AlN in P63/mmc, +1.5% uniaxial strain along [11-20], other dimensions held by DFT-PBE (remark: without LO-TO splitting) -> highest zone-center phonon 771 cm⁻¹; vs lab value: AlN (F-43m): highest zone-centre phonon 646 cm⁻¹ (film, infrared spectroscopic ellipsometry)
tetragonal tungsten silicide in I4/mmm, uniaxial strain ∥ [001]: +1% by PET-OMat-S (machine-learned potential) (remark: without LO-TO splitting) -> highest zone-center phonon 421 cm⁻¹; vs lab value: WSi2 (I4/mmm): highest zone-centre phonon 450 cm⁻¹ (film, Raman scattering)
Mg2PdZn in P4/mmm by PET-OMat-S (machine-learned potential) (remark: without LO-TO splitting) -> highest zone-center phonon 277 cm⁻¹
ordered In0.5Ga0.5S in P-3m1 by PET-OMat-S+D3(BJ) (machine-learned potential) (remark: without LO-TO splitting) -> highest zone-center phonon 322 cm⁻¹
ThZn2 in P6/mmm, under +1.2% shear between [1-100] and [11-20] by PET-MAD-S 1.6 (machine-learned potential) (remark: without LO-TO splitting) -> highest zone-center phonon 174 cm⁻¹
In3P2Sb in I-4m2, at 4.5 GPa by SevenNet-l3i5 (machine-learned potential) (remark: without LO-TO splitting) -> highest zone-center phonon 336 cm⁻¹; vs lab value: In3P2Sb (alloy, F-43m): highest zone-centre phonon 295 cm⁻¹ (film, room-temperature Raman scattering)
trigonal Te in P3221, at 1.5 GPa by PBE+D3 (remark: without LO-TO splitting) -> highest zone-center phonon 130 cm⁻¹; vs lab value: Te (P3221) at ambient pressure: highest zone-centre phonon 142 cm⁻¹ (Raman)
GaAlAsBi in I212121 by DFT-PBEsol (remark: without LO-TO splitting) -> highest zone-center phonon 342 cm⁻¹
W2ReO9 in Cmmm by PET-OMAD-S (machine-learned potential) (remark: without LO-TO splitting) -> highest zone-center phonon 931 cm⁻¹
B2NP in P-6m2 by rev-vdW-DF2 (remark: without LO-TO splitting) -> highest zone-center phonon 1338 cm⁻¹
indium monoarsenide (InAs) in Fm-3m, lattice parameters set to InSb values by DFT-PBEsol (remark: without LO-TO splitting) -> highest zone-center phonon 38 cm⁻¹; vs lab value: unstrained InAs (zincblende, F-43m): highest zone-centre phonon 217.4 cm⁻¹ (300 K, polarized micro-Raman)
ordered Sc0.5In0.5N in P4/mmm, uniaxial strain ∥ [100]: -1% by PET-MAD-S 1.6 (machine-learned potential) (remark: without LO-TO splitting) -> highest zone-center phonon 512 cm⁻¹
B27 titanium monosilicide, uniaxial strain ∥ [010]: -1.5% by DFT-PBE (remark: without LO-TO splitting) -> highest zone-center phonon 458 cm⁻¹
In2SeS in R3m by PBE+D3(BJ) (remark: without LO-TO splitting) -> highest zone-center phonon 263 cm⁻¹
hafnium germanate (HfGeO4) in P-4m2 by MACE-MPA-0 (machine-learned potential) (remark: without LO-TO splitting) -> highest zone-center phonon 708 cm⁻¹
Zr3Ge3N8 in C2 by PET-MAD-S 1.6 (machine-learned potential) (remark: without LO-TO splitting) -> highest zone-center phonon 855 cm⁻¹
GeSi5 in I-4m2, ε_biax = -0.5% in the (110) plane by Tersoff (force field) (remark: without LO-TO splitting) -> highest zone-center phonon 530 cm⁻¹
CaAl2HfO6 in Imm2 by SevenNet-l3i5 (machine-learned potential) (remark: without LO-TO splitting) -> highest zone-center phonon 736 cm⁻¹
WC-type niobium(III) nitride in P-6m2, ε_biax = +1% in the (0001) plane by DFT-r2SCAN (remark: without LO-TO splitting) -> highest zone-center phonon 523 cm⁻¹
Mg2AsCl in P3m1 by PBE+D3(BJ) (remark: without LO-TO splitting) -> highest zone-center phonon 356 cm⁻¹
LiSbTe2 in R-3m by PET-MAD-S 1.6 (machine-learned potential) (remark: without LO-TO splitting) -> highest zone-center phonon 211 cm⁻¹
Sr3TiMoO7 in I4mm by PET-OMat-S (machine-learned potential) (remark: without LO-TO splitting) -> highest zone-center phonon 624 cm⁻¹
ReO3-type tungstia, ε_biax = +2% in the (110) plane by CHGNet 0.3.0 (machine-learned potential) (remark: without LO-TO splitting) -> highest zone-center phonon 551 cm⁻¹
B3AlP2As2 in Cm by GFN1-xTB (tight binding) (remark: without LO-TO splitting) -> highest zone-center phonon 700 cm⁻¹
Al2TeSe in R3m by PET-OMAD-S+D3(BJ) (machine-learned potential) (remark: without LO-TO splitting) -> highest zone-center phonon 440 cm⁻¹
HgSnSe2 in R-3m by PET-OMat-S (machine-learned potential) (remark: without LO-TO splitting) -> highest zone-center phonon 123 cm⁻¹
Hf2AgCd in P4mm, +3% biaxial strain in the (001) plane, other dimensions held by DFT-PBE (remark: doubtful: differences from other cells or methods may come from unequal k-meshes, smearings or other settings; without LO-TO splitting) -> highest zone-center phonon 144 cm⁻¹
ordered InP0.5As0.5 in P-4m2 by MACE-MPA-0+D3(BJ) (machine-learned potential) (remark: without LO-TO splitting) -> highest zone-center phonon 301 cm⁻¹
Co4Ti3Al in Im-3m by MACE-MPA-0 (machine-learned potential) (remark: without LO-TO splitting) -> highest zone-center phonon 333 cm⁻¹
2H-gold, ε_biax = -0.8% in the (11-20) plane by DFT-PBE (remark: without LO-TO splitting) -> highest zone-center phonon 135 cm⁻¹
ordered AlSe0.5S0.5 in P-6m2 by DFT (LDA) (remark: without LO-TO splitting) -> highest zone-center phonon 491 cm⁻¹
ordered Hg0.5Cd0.5Se in P3m1, lattice parameters set to HgZnSe2 values by PET-OMat-S (machine-learned potential) (remark: without LO-TO splitting) -> highest zone-center phonon 206 cm⁻¹